Simulation summary

- Ag2Al2STe2Se (C2): DD-r²SCANH theoretical bandgap energy 2.5 eV
- ZrNi2Si2 (I4/mmm), ε_[001] = +0.75%, uniaxial: LDA (VWN) theoretical bandgap energy 0.0 eV
- Sn3O4 (P2_1/c): rVV10 theoretical bandgap energy 2.1 eV; vs experiment: Sn3O4 (P21/c): band gap = 2.46 eV (powder, nanostructure, UV-vis diffuse reflectance)
- PbB2ZrSO5 (P1): DFT-HSE06 theoretical bandgap energy 4.4 eV
- WMo2S5Te (P3m1): TASK theoretical bandgap energy 0.0 eV
- TiVGe (P-62m): mBEEF theoretical bandgap energy 0.0 eV
- NbRuIrCo (Pmmm), +0.8% biaxial strain in the (001) plane: PBEsol+SOC theoretical bandgap energy 0.0 eV
- YGa2AlN4 (Pmm2): DFT (LDA) theoretical bandgap energy 1.6 eV
- Sr2GeO4 (P21/m), at 6 GPa: r²SCANh theoretical bandgap energy 5.6 eV
- GeSi3C3Sn (Cm), (010) biaxial strain, ε = +1%: DFT-HSE06 theoretical bandgap energy 0.7 eV
- Sc2CS (R3m), (0001) biaxial strain, ε = -1%: vdW-DF theoretical bandgap energy 0.3 eV
- MgZn3S3Se (R3m): r²SCAN+D3(BJ)-ATM theoretical bandgap energy 2.3 eV
- C38-type MnAlGe, (110) biaxial strain, ε = -1%: rev-vdW-DF2 theoretical bandgap energy 0.0 eV; vs experiment: unstrained MnAlGe (P4/nmm): band gap = 0 eV (metallic, no gap)
- WRh6Sn (P4/mmm): LAK theoretical bandgap energy 0.0 eV
- HfLi (P4/nmm): r²SCAN+SOC theoretical bandgap energy 0.0 eV
- La3YSc4Sb4 (I4mm), shear strain of +5.4% between the [001] and [100] directions: HISS theoretical bandgap energy 0.0 eV
- MgSnSiO5 (Cc): DFT (LDA) theoretical bandgap energy 3.0 eV
- AuIrS2 (R-3m), [0001] axis strained by +2%, remaining dimensions unchanged: DFT-PBEsol theoretical bandgap energy 0.9 eV
- IrAu2 (I4/mmm): DFT-HSE06 theoretical bandgap energy 0.0 eV
- CuAu3I4 (P-43m): B3LYP theoretical bandgap energy 1.4 eV
- ordered Ba0.25Sr0.75Al2 (P3m1), keeping the BaCa3Al8 lattice: DFT (LDA) theoretical bandgap energy 0.0 eV
- Na3Sr3AsSb2 (P-62m), at 6 GPa: DFT-PBEsol theoretical bandgap energy 0.9 eV
- Rb2LaYO4 (P2/m): DFT-r2SCAN theoretical bandgap energy 3.6 eV
- VPd2Cu (P4/mmm): DFT-HSE06 theoretical bandgap energy 0.0 eV